Simulation summary

antiperovskite Co3SnC by WC → theoretical bandgap 0.00 eV
Sb2SeTe2 [R3m] by HSE06@PBE → theoretical bandgap 0.32 eV [measured: Sb2SeTe2 (alloy, R-3m): band gap 0.38 eV (4.2 K, infrared transmission)]
zinc blende cadmium sulphide [F-43m], at 4 GPa by DFT (LDA) → theoretical bandgap 1.30 eV [measured: CdS (zincblende, F-43m) at ambient pressure: band gap 2.4 eV (300 K, direct)]
AlB3N4 [P-43m] by DFT-PBEsol → theoretical bandgap 3.44 eV